Computed values

Calculations on rhombohedral La2TiBiO6 (R3) with PBE yield a unit-cell edge length a of 5.971 Å, a cell length c of 16.00 Å, a crystallographic density D_x of 6.358 g cm⁻³ and an average nearest-neighbor distance of 2.129 Å.

Calculations on xenotime YPO4 (I41/amd) with PBE yield an atomic volume of 12 Å³ per atom. Experiment gives it a volume of 11.94 Å³/atom (diffraction).

Calculations on cubic Al (Fm-3m) with AM05 yield an atomic volume of 16 Å³ per atom. In experiments on Al (Fm-3m), the volume is 16.41 Å³/atom (diffraction).

With rVV10, we obtain for monoclinic WMoS2Se2 (Cm) (+2.4% uniaxial strain parallel to [001]) an orientationally averaged effective hole mass (harmonic average) of 0.707 m_0.

Calculations on tetragonal SmZnSi (P4/nmm) (-4.5% uniaxial strain parallel to [100]) with SevenNet-0 (machine-learned potential) yield an atomic volume of 20 Å³ per atom.

Calculations on Pd2AuIn (Fm-3m) (at 2.5 GPa) with PBEsol yield an atomic volume of 16 Å³ per atom.

With LDA, we obtain for orthorhombic RbNa5S6 (Amm2) (biaxially strained by -1.5% in the (010) plane) a unit-cell edge length a of 5.139 Å, a b lattice parameter of 13.48 Å, a cell length c of 7.697 Å, a crystallographic density D_x of 2.446 g cm⁻³, an average nearest-neighbor distance of 2.480 Å and a minimum first-shell coordination distance d_min of S of 2.115 Å.

Calculations on Mn2AlB2 MAB phase (Cmmm) (+2.4% uniaxial strain along [100]) with CHGNet 0.3.0 (machine-learned potential) yield an E_strain of 2.323 meV/atom and a tension-positive uniaxial stress of 3.309 GPa.